With DFT-LDA, we obtain for a BeGeAs2(11-20) slab (R3m, rhombohedral) (film thickness 7.6 Å) an EA of 4.97 eV.
With RPBE, we obtain for the (100) surface of matlockite-type BaFI (P4/nmm) (11.5 Å film) an EA of 1.49 eV.
Calculations on a 2D sheet of hafnium zirconium sulfide Hf2ZrS6 (R-3, rhombohedral) (1L) with PBE+D3(BJ) yield an EA of 5.19 eV.
Calculations on a 2D sheet of ordered In0.5Ga0.5S (R3m, rhombohedral) (1L) with HSE06@PBE (remark: doubtful) yield an EA of 3.93 eV.
Experiment gives InSe (layered, R3m) an electron affinity of 4.45 eV (few layers). With vdW-DF-cx, we obtain for a 2D sheet of rhombohedral InSe (1L) an EA of 4.31 eV.
Calculations on a 2D sheet of Mg2H2O3 (P-3m1, trigonal) (2L) with rev-vdW-DF2 yield an EA of 1.48 eV.
With PBE0@PBE, we obtain for a 2D sheet of WSSe (P-3m1, trigonal) (2L) an EA of 2.77 eV.
Calculations on a sheet of GeSb2Te4 with GGA-PBEsol (remark: doubtful) yield an EA of 4.19 eV.
With HSE06@PBE, we obtain for the (1 1 0) surface of zircon (ZrSiO4) (film thickness 4.7 Å) an EA of 3.10 eV.
With GGA-PBE, we obtain for a (10-10)-oriented film of gallium arsenide GaAs (around 10 angstroms thick, outermost arsenic swapped out for antimony) an EA of 3.82 eV.
With HSEsol, we obtain for the (11-20) surface of Cd2SSe (P3m1) (8.6 Å film) an EA of 4.11 eV.
With WC, we obtain for a vacancy-ordered double perovskite Rb2SnBr6(1 1 1) slab (film thickness 12.3 Å) an EA of 4.81 eV.